YHfNbO6 (space group P-31c) by mBJ -> calculated minimum direct band gap 4.521 eV
ZrMo3Ga2C2 (space group P3m1) by hybrid DFT (HSE06) (remark: doubtful: it includes the strain energy of another functional's geometry) -> enthalpy of formation -0.3 eV per atom
molybdenum vanadium telluride (MoVTe4) (space group P-6m2, #187), uniaxially strained by -4.5% along [1-100] by hybrid DFT (HSE06) -> calculated energy gap 0.5 eV
CaZn3S2Se2 (space group R3m, #160) by DFT-PBEsol (remark: without LO-TO splitting) -> top zone-centre optical mode 331 cm^-1
Sn2GeSi (space group P-4m2, #115) by SOGGA -> c44 42.76 GPa, νH 0.256, empirical-model Hv 5.116 GPa, polycrystalline longitudinal elastic wave velocity vl 4.487 km/s, shear sound speed (polycrystalline) 2.571 km/s, Debye characteristic temperature from elastic data 282.1 K
Ga5PAs4 (space group I-4m2, #119), (001) biaxial strain, ε = +1.6% by DFT (r2SCAN) (remark: without LO-TO splitting) -> top zone-centre optical mode 348 cm^-1
wurtzite BAs, (10-10) biaxial strain, ε = +1% by DD-r2SCANH -> calculated energy gap 1.7 eV; vs measured: unstrained BAs (cubic, F-43m): band gap 1.81 eV
AlBNP (space group Pmm2, #25), (010) biaxial strain, ε = -3% by DFT-PBEsol (remark: doubtful) -> E(ε) − E(0) 10.26 meV per atom
ZnSnSb2 (space group I-42d) by PET-MAD-S 1.6+D3(BJ) (machine-learned potential) -> volume 31 Å^3/atom
sodium telluride (Na2Te5) (space group C2/m, #12) by r2SCAN+SOC (remark: doubtful: it includes the strain energy of another functional's geometry) -> enthalpy of formation -0.5 eV per atom
cubic CdTe by DD-r2SCANH -> calculated energy gap 1.8 eV; vs measured: band gap 1.56 eV (zincblende, 300 K)
Cd2MnI5Cl (space group Cm, #8), uniaxially strained by -3% along [100] by r2SCAN+rVV10 -> highest spin moment of any atom 4.507 μB, E(ε) − E(0) 3.857 meV per atom, uniaxial tensile stress (negative in compression) -1.224 GPa
Li2TlSbBr6 (space group R-3, #148) by DFT (r2SCAN) -> enthalpy of formation -1.3 eV per atom
Hg6S3Se2Te (space group R3m, #160) by DFT-PBEsol -> calculated energy gap 0.0 eV
scandium indium gallium nitride (ScIn3GaN5) (space group R3m, #160), (0001) biaxial strain, ε = -2.25% by PET-MAD-S 1.6+D3(BJ) (machine-learned potential) -> E(ε) − E(0) 13.82 meV per atom, avg. in-plane stress (+ = tension) -7.054 GPa
high-temperature hexagonal BaAl2O4, uniaxially strained by +1.5% along [1-100] by DFT-PBEsol -> volume 15 Å^3/atom; vs measured: unstrained BaAl2O4 (P6322): volume 14.88 Å³/atom (diffraction)
GaCuOS (space group R-3m, #166) by MACE-MPA-0 (machine-learned potential) -> minimum optical phonon frequency ω_min at the Γ point (imaginary modes negative) 44.01 cm^-1
NaTiSe2 (space group I-4m2) by DFT (LDA) -> volume 23 Å^3/atom
ZnCuSnSiAs4 (space group I-4, #82) by DFT-PBEsol -> calculated energy gap 0.0 eV
L12 TiRh3, +3% uniaxial deformation along [001], cell otherwise fixed by PET-OMAD-S (machine-learned potential) -> E(ε) − E(0) 13.15 meV per atom, uniaxial tensile stress (negative in compression) 9.888 GPa
Ir-Ag-Zn compound Ir2AgZn3 (space group Cmmm, #65) by SCAN -> calculated energy gap 0.0 eV
BiGaO2S (space group P4mm) by r2SCAN+rVV10 -> volume 16 Å^3/atom
Cd2Zn2STe2Se (space group Pm) by DFT-PBEsol (remark: without LO-TO splitting) -> top zone-centre optical mode 272 cm^-1
Sr2CuNi2 (space group Immm) by BEEF-vdW -> volume 22 Å^3/atom
Ca4PbTe5 (space group I4/mmm), +5.4% shear strain between [100] and [001] by hybrid DFT (HSE06) (remark: without LO-TO splitting) -> top zone-centre optical mode 186 cm^-1
zinc indium tin nitride (ZnIn2SnN4) (space group I-4, #82) by PET-OMAD-S+D3(BJ) (machine-learned potential) -> Hill shear modulus 55.67 GPa, Young's modulus (Voigt–Reuss–Hill average) 147.8 GPa, c11 185.6 GPa, c12 124.2 GPa, c13 121.5 GPa, c33 182.6 GPa
rubidium tantalum oxide (RbTaO3) (space group Pm-3m, #221), using the KTaO3 cell parameters by DFT (LDA) -> calculated minimum direct band gap 2.510 eV
Cu2CdGeSe3S (space group P1, #1) by r2SCANh -> ΔE_mix vs. I-4 Cu2CdGeSe4 and I-4 Cu2CdGeS4 3.121 meV per atom
SiS2 (space group P6322, #182) by DFT-PBEsol -> minimum optical phonon frequency ω_min at the Γ point (imaginary modes negative) -168.9 cm^-1, ⟨ε∞⟩ 5.420, long-wavelength index of refraction (isotropic average) 2.328, birefringence (ne − no) 0.161
Ba-Zr-Co compound BaZrCo2 (space group P4/mmm, #123) by DFT-PBEsol -> magnetization M 0.1 μB per atom
Ca3Zn3BiAs2H3 (space group R3, #146) by PET-OMat-S (machine-learned potential) -> incompressibility 46 GPa
1T-SnSe2 (space group P-3m1), +2% uniaxial strain along [0001], other dimensions held by rev-vdW-DF2 -> E(ε) − E(0) 0.773 meV per atom, uniaxial tensile stress (negative in compression) 0.498 GPa